Computed values

Hf8C3N2 (C2/m), B substituting for C (site 2 of 2), 1 in 6 | PBEsol | substitutional energy 0.98 eV
hexagonal barium gold copper arsenide Ba2AuCuAs2 (P-6m2, no. 187), Cd atom occupying a Cu lattice site, 1-in-4 replacement | r2SCAN | N(E) within ~0.4 eV of E_F 0.303 states/eV per atom
Nb4GeSe8 (C2/m) | rVV10 | V/N 22.5 Å³/atom
monoclinic intermetallic TaMoCuAl8 (Cm, no. 8) | HSE06 (remark: doubtful: the average over energy may be far from the value at the Fermi level itself, and can even change the other way) | N(E) within ~0.4 eV of E_F 0.169 states/eV per atom
cubic intermetallic AgCu4In (F-43m, no. 216), neutral antisite Cu on the Ag sublattice, vs. pure elements, 24 atoms/cell | rMS-RPBEl (remark: doubtful: it includes the strain energy of another functional's geometry) | ΔE_f 0.29 eV
tetragonal HfGeO4 (I41/amd, no. 141), In atom occupying a Ge lattice site, 1-in-8 replacement | HSE06 | theoretical largest E_g near the Fermi energy 5.400 eV | M_tot per cell 1 Bohr magnetons | maximum local spin moment 0.163 Bohr magnetons
hexagonal scandium silver telluride Sc6AgTe2 (P-62m, no. 189), neutral antisite Ag on the Te sublattice, vs. pure elements, 27 atoms/cell | r2SCAN+SOC (remark: doubtful: it includes the strain energy of another functional's geometry) | ΔE_f 2.88 eV
tetragonal Sr2ScO3F (P4/nmm, no. 129), neutral F vacancy, supercell of 28 atoms | r2SCAN | theoretical largest E_g near the Fermi energy 1.948 eV | theoretical ε(lowest unoccupied) − ε(highest occupied) 0.623 eV [experimental value: undoped Sr2ScO3F (K2MgF4-type layered perovskite, I4/mmm): band gap = 5.38 eV (powder, diffuse reflectance spectroscopy)]
tetragonal intermetallic FeAuZn(110) slab (P4/nmm, no. 129), thickness t = 8.3 Å | HSE12s | theoretical E_gap 0.00 eV
tetragonal tungsten arsenide W5As4(110) slab (I4/m, no. 87), thickness t = 20.3 Å | HISS | N(E) within ~0.2 eV of E_F 0.303 states/eV per atom
monoclinic CuSO4 (P21/m, no. 11), two-dimensional structure, 2 layers thick | HISS (remark: not the ground state; doubtful) | effective mass of electrons 3.28 mₑ
hexagonal LaRh6Ge3As (P-6m2, no. 187), Zn atom occupying a Ge lattice site, 1-in-9 replacement | PET-MAD-S 1.6 (machine-learned potential) | substitutional energy 0.95 eV
GaSe, S substituting for Se (site 1 of 3) in a sheet, 1 in 18 | HSEsol | VBM depth below vacuum 6.09 eV
monoclinic Ta6CoC3S6 (C2/m, no. 12), neutral S vacancy (site 2 of 2), supercell of 32 atoms | r2SCAN+rVV10 | N(E) within ~0.4 eV of E_F 0.277 states/eV per atom | DOS spin polarization near E_F -10.80 % | M_tot per cell 3.838 Bohr magnetons | maximum local spin moment 1.824 Bohr magnetons
cubic intermetallic Rh7Co (Fm-3m, no. 225), Fe atom occupying a Co lattice site, 1-in-4 replacement | r2SCAN+rVV10 (remark: not the ground state) | N(E) within ~0.4 eV of E_F 1.087 states/eV per atom | DOS spin polarization near E_F -3.48 % | M_tot per cell 17.09 Bohr magnetons | maximum local spin moment 3.511 Bohr magnetons
trigonal NbWSi2C4(11-20) slab (P3m1, no. 156), thickness t = 7.8 Å | HSE06 | electron work function 4.13 eV